Calculated properties

At the HSE06@PBE level, Ca2PbSnO6 in No. 87 (at 6 GPa) shows a computed min. direct gap of 2.623 eV.

At the PBE level, Sr3MgNb2O9 in P-3m1 (on the lattice of Ba3MgNb2O9) shows a computed min. direct gap of 2.905 eV.

According to PBE0@PBE, NaLiPNbS6 in No. 146 has a computed min. direct gap of 2.616 eV.

At the r²SCAN+rVV10 level, Sn2SSe in No. 31 shows a computed min. direct gap of 1.052 eV.

According to LDA, SiS2-type beryllium dichloride (+4.5% uniaxial strain along [001], other dimensions held) has a computed min. direct gap of 6.178 eV.

According to LDA, marcasite FeS2 in Pnnm has a computed min. direct gap of 1.023 eV.

At the PBE level, BaAg2ZrTe4 in No. 35 shows a computed min. direct gap of 1.537 eV.

According to HSE06, Sr2SnTiO6 in No. 123 has a computed min. direct gap of 3.844 eV.

At the GW (G0W0 from PBE) level, MgZnO2 in No. 123 shows a computed min. direct gap of 4.182 eV. In experiments on MgZnO2 (alloy, P63mc), the band gap is 4.5 eV (film).

According to LDA, Ba4HfZrTi2O12 in No. 139 (+1% biaxial strain in the (001) plane) has a computed min. direct gap of 2.285 eV.

According to PBE0, double perovskite LiSr2ReO6 in No. 225 (+3% uniaxial strain along [111], other dimensions held) has a computed min. direct gap of 3.902 eV.

According to GLLB-SC, SnGeSi4O12 in No. 5 (at 4 GPa) has a computed min. direct gap of 6.979 eV.

At the LDA (VWN) level, HgZnS2 in No. 156 (-3.6% biaxial strain in the (0001) plane) shows a computed min. direct gap of 0.149 eV.

At the PBE level, BaSrZr2O6 in R3m (+2.25% biaxial strain in the (0001) plane, other dimensions held) shows a computed min. direct gap of 3.143 eV.

According to GFN1-xTB (tight binding), titania in No. 152 (+1% uniaxial strain along [11-20], other dimensions held) has a computed min. direct gap of 3.173 eV. In experiments on unstrained TiO2 (anatase, I41/amd), the smallest direct gap is 3.5 eV.

At the PBEsol level, Na2Zn2CSe in No. 99 (-1.2% uniaxial strain along [001]) shows a computed min. direct gap of 0.713 eV.

According to PBE0, BN in P63/mmc has a computed min. direct gap of 5.676 eV. As measured, BN (hexagonal (h-BN), P63/mmc) has a smallest direct gap of 6.4 eV (film, 300 K, photocurrent spectroscopy).

According to HSE06@PBE, WMoO6 in No. 26 has a computed min. direct gap of 3.903 eV.

At the PBEsol level, cubic ScPb2TaO6 shows a computed min. direct gap of 2.512 eV.

At the HSE06@PBE level, SrGe6N8 in Imm2 (on the lattice of SrSi6N8) shows a computed min. direct gap of 4.388 eV.

According to B3LYP, LaHfNO2 in No. 51 has a computed min. direct gap of 2.765 eV. Measurements on LaHfNO2 (Pnma) find a band gap of 3.35 eV.

According to HSE06@PBE, GaAl3N4 in No. 115 has a computed min. direct gap of 4.644 eV. Experiment gives Al0.75Ga0.25N (alloy, wurtzite, P63mc) a band gap of 5.25 eV (film, 300 K, deep-UV photoluminescence).

At the PBE level, sodium niobium oxide in No. 160 shows a computed min. direct gap of 3.329 eV. When NaNbO3 (Pbcm) is measured, the smallest direct gap is 4.45 eV (295 K, spectroscopic ellipsometry).

At the r2SCAN level, La2Y2Al2O9 in No. 156 shows a computed min. direct gap of 2.626 eV.

According to PBEsol0, Ba2TiSnO6 in No. 123 (+1% biaxial strain in the (001) plane) has a computed min. direct gap of 4.148 eV.

According to HSE06@PBE, CaCdO2 in No. 123 (+2.4% biaxial strain in the (001) plane) has a computed min. direct gap of 2.479 eV. In experiments on unstrained Cd0.5Ca0.5O (alloy, Fm-3m), the optical gap is 2.83 eV.

At the optB88-vdW level, WMoS2Se2 in No. 187 (-3% biaxial strain in the (0001) plane) shows a computed min. direct gap of 1.106 eV. Experiment gives WMoS2Se2 (alloy, P63/mmc) an optical gap of 1.74 eV (nanostructure, UV-Vis absorbance).

According to PBEsol, Ga3P2As in No. 156 has a computed min. direct gap of 0.876 eV.

At the PBEsol level, GaAlN2 in No. 156 (+1.5% uniaxial strain along [1-100]) shows a computed min. direct gap of 2.743 eV.

At the PBE+D3 level, a 2D form of germanium carbide (+0.8% uniaxial strain along a shortest lattice vector) shows a computed min. direct gap of 2.007 eV.

At the WC level, hafnium disulphide in No. 137 shows a computed min. direct gap of 0.648 eV.

According to RPBE, a 2D form of Hf3Zr2S10 (+1.5% uniaxial strain along a shortest lattice vector, other dimensions held) has a computed min. direct gap of 1.340 eV.